Calculations on a Vac_Se center in MgAl2Se4 (R-3m) with the study of a defect in DD-RSH-CAM (with r2SCAN+rVV10's lattice and size correction) yield a distance of the anion vacancy's deepest level from a band edge, by DD-RSH-CAM of 1.15 eV and a defect's donor level by DD-RSH-CAM, below the conduction-band bottom of 1.59 eV.

Calculations on In2TeSe2 (I41md) with r2SCAN+rVV10 yield a bulk modulus of 18 GPa.

With DFT (r2SCAN), we obtain for Zr5Si3B (11-22) (P63/mcm) a work function of 3.6 eV.

With hybrid DFT (HSE06), we obtain for Pb4SnTeS4 (R3m) a calculated band gap of 0.6 eV.

With r2SCAN+rVV10, we obtain for Li2GeF6 (P42/mnm) a net magnetic moment of 0.0 μB per atom.

With DFT (r2SCAN), we obtain for Sc8Ti9TaB36 (0001) (R-3m) a surface energy of 3.6 J/m².

Calculations on Ta3VO8 (Cm) with DFT (r2SCAN) yield a formation energy of -2.9 eV per atom.

With the study of a defect (r2SCAN+rVV10, against HSE06's band edges), we obtain for interstitial H in SnSe5 (C2/m) a defect's formation energy in mid-gap, under the growth that favours it of 0.82 eV.

When PdS (P42/m) is measured, the volume is 17.07 Å³/atom (diffraction). Calculations on vysotskite (PdS) with DFT (r2SCAN) yield a volume of 17 Å³ per atom.

With r2SCAN+rVV10, we obtain for Ag3BiSe4 (1 0 1) (I-42m) (remark: perhaps lowered by a distortion) a surface energy of 0.3 J/m².

Experimentally, InNbO4 (P2/c) has a volume of 11.96 Å³/atom (diffraction). Calculations on InNbO4 (P2/c) with PBE0 yield a volume of 12 Å³ per atom.

Calculations on PtSnO4 (P2/m) with DFT (r2SCAN) yield a bulk modulus of 214 GPa.